First-principles data

| Crystal | Space group | System | Method | Remark | Result | lab value |
|---|---|---|---|---|---|---|
| RuLu6O12 | No. 148 | neutral fluorine in an interstitial position, 38-site supercell, all Δμ = 0 relative to the elemental phases | AM05 | doubtful: it includes the strain energy of another functional's geometry | E_f -1.18 eV | - |
| Sr4Sb2N | - | (100) film, about 10 Å thick (on the ordered crystal's own axes), with P for the outermost Sb | DFT-PBEsol | - | density of states within about 0.2 eV of the Fermi energy 1.048 states/eV per atom | - |
| Cu4La3P4O2 | No. 139 | - | DFT-PBEsol | - | E_form -1.48 eV per atom | - |
| Si | P21/m | - | DFT-PBEsol | - | volume per atom 20.6 Å^3/atom | Si (Fd-3m): volume 20.02 Å³/atom (diffraction) |
| Sn2HgBi2 | P-1 | (001) surface, 11.5 Å film | DFT (LDA) | - | work function 4.14 eV | - |
| ordered CdAl1.5In0.5O4 | No. 166 | - | TPSS | doubtful: it includes the strain energy of another functional's geometry | E_form -2.24 eV per atom | - |
| Cs2AgBiBr6 | Fm-3m | - | PBEsol+D3 | doubtful: it includes the strain energy of another functional's geometry | E_form -1.40 eV per atom | - |
| Sn2VSe6 | No. 12 | - | rev-vdW-DF2 | doubtful: the cells may differ in a second way, such as a distortion that only some of them made, so their differences needn't come from the stated change | theoretical bandgap 0.00 eV | - |
| GaV2C (11-20) | No. 166 | 7.3 Å thick layer | DFT-r2SCAN | - | density of states within about 0.2 eV of the Fermi energy 0.624 states/eV per atom | - |
| AlZn2CuTe4 | No. 121 | indium incorporated on the aluminum sublattice, 1/5 substitution | r²SCAN+rVV10 | - | ΔE_sub 0.33 eV | - |
| PdSrTe (110) | No. 109 | 18.8 Å thick layer | SCAN+rVV10 | - | electron affinity χ 3.25 eV | - |
| SrCF (010) | No. 12 | 8.1 Å thick layer | r²SCAN+rVV10 | - | electron affinity χ 1.18 eV | - |
| AlTa3C2 MAX phase | - | magnesium incorporated on the aluminum sublattice, doped with 25% magnesium | vdW-DF3-opt1 | - | density of states within about 0.4 eV of the Fermi energy 0.295 states/eV per atom | - |
| AlZn2Pt5 (100) | No. 55 | 13.5 Å thick layer | DFT-PBEsol | - | density of states within about 0.2 eV of the Fermi energy 0.491 states/eV per atom | - |
| monoclinic wolframite-type WCuO4 | No. 13 | yttrium incorporated on the tungsten sublattice, 1/4 substitution | DFT-r2SCAN | not the ground state | lattice parameter a 4.669 Å; cell length b 5.408 Å; cell parameter along the c axis 5.258 Å; avg. dopant–NN distance (6 neighbors) 2.274 Å; ΔV/V (per-atom volumes) 1.071 % | - |
| VTaHfC2 | No. 160 | - | DFT-HSE06 | - | density of states within about 0.2 eV of the Fermi energy 0.359 states/eV per atom | - |
| CaAg2GeF8 | Cmmm | - | DFT-r2SCAN | - | volume per atom 15.6 Å^3/atom | - |
| Ni8Co3Fe (10-10) | No. 162 | 11.0 Å thick layer | HSEsol | doubtful: it includes the strain energy of another functional's geometry | surface energy per unit area 2.03 J m-2 | - |
| Ir4Ni | I4/m | (100) surface, 11.9 Å film | vdW-DF-cx | doubtful: it includes the strain energy of another functional's geometry | surface energy per unit area 3.72 J m-2 | - |
| Al2Zr8C3N3 | No. 164 | oxygen incorporated on the carbon sublattice (site 1 of 2), 1/9 substitution | DFT-r2SCAN | - | density of states within about 0.4 eV of the Fermi energy 0.315 states/eV per atom | - |
| wurtzite-stannite HgCu2SiS4 | - | cobalt incorporated on the mercury sublattice, 1/4 substitution | DFT-PBEsol | - | ΔE_sub 0.30 eV | - |
| TaZr3Ca4N8 | No. 166 | arsenic incorporated on the nitrogen sublattice (next to 3 Ca and 3 Zr), 1/16 substitution | OFR2 | - | density of states within about 0.4 eV of the Fermi energy 0.147 states/eV per atom | - |
| Rh3Ni3Cu2Al8 | P4/mmm | neutral Ni-on-Cu antisite, 32-atom cell, from the pure elements | DFT-r2SCAN | - | E_f -0.83 eV | - |
| AlGaHgS3Se | No. 1 | neutral hydrogen in an interstitial position, 35-site supercell, all Δμ = 0 relative to the elemental phases | MACE-MPA-0 (machine-learned potential) | - | E_f 0.22 eV | - |
| ordered Cd0.8Hg0.2Se0.2Te0.8 | No. 8 | - | DFT (LDA) | - | theoretical bandgap 0.00 eV | - |
| ZnCoIr2 | - | (110)-oriented film, ca. 8 Å thick, outermost cobalt exchanged for iron | DFT-PBEsol | - | theoretical bandgap 0.00 eV | - |
| Ni4Pt3 (11-20) | No. 166 | 6.6 Å thick layer | DFT-r2SCAN | - | net magnetization 0.62 μ_B/atom | - |
| Ga3PtSr | No. 15 | silicon incorporated on the gallium sublattice (5-fold site), 1/18 substitution | r²SCAN+D3(BJ) | - | density of states within about 0.4 eV of the Fermi energy 0.298 states/eV per atom | - |
| Pt3Se4Te2 | No. 146 | arsenic incorporated on the tellurium sublattice (site 2 of 2), 1/8 substitution | DFT (LDA) | - | density of states within about 0.4 eV of the Fermi energy 0.318 states/eV per atom | - |
| Ni2CoTi2Si10 | No. 166 | neutral titanium-on-silicon antisite (next to 1 Ni, 3 Si and 3 Ti), 45-site supercell, all Δμ = 0 relative to the elemental phases | DFT-PBEsol | - | E_f 1.53 eV | - |
| Mn2BaPAs | No. 107 | aluminum incorporated on the manganese sublattice, 1/10 substitution | r²SCAN+rVV10 | doubtful: the cells may be in different spin or electronic states, so their differences needn't come from the stated change | density of states within about 0.4 eV of the Fermi energy 0.510 states/eV per atom | - |
| AlCu2Mn Heusler alloy | - | neutral vacancy on the copper sublattice, 32-site supercell, all Δμ = 0 relative to the elemental phases | PET-OMat-S (machine-learned potential) | - | E_f 0.93 eV | - |